| compound | symmetry | theory | result | measured |
|---|---|---|---|---|
| orthorhombic SrPbO3 | Pnma | B3LYP | E_f -1.82 eV atom⁻¹ | formation enthalpy = -949.4 kJ/mol (powder, 298.15 K, isoperibol solution calorimetry in 6M HCl) |
| NiWO4 | P2/c | revTPSS | m_spin(Ni) 1.54 μB | ordered moment = 2.25 μB (single crystal, for Ni, single-crystal neutron diffraction) |